Simulation summary

compound & space group & observed & functional & volume per atom [Å3/atom] \\
\hline
Ca$_{2}$MoN$_{3}$ & P-1 & - & HSE06 hybrid DFT & 15.0 \\
La$_{2}$Co$_{2}$Ge$_{2}$N & C2/m & - & SevenNet-0 (machine-learned potential) & 18.3 \\
Nb$_{2}$O$_{2}$F$_{3}$ & C2/c & volume 12.79 Å³/atom (296 K, diffraction) & r2SCAN+rVV10 & 12.7 \\
ScGaAl$_{2}$O$_{6}$ & P-3m1 & - & MACE-MPA-0 (machine-learned potential) & 10.3 \\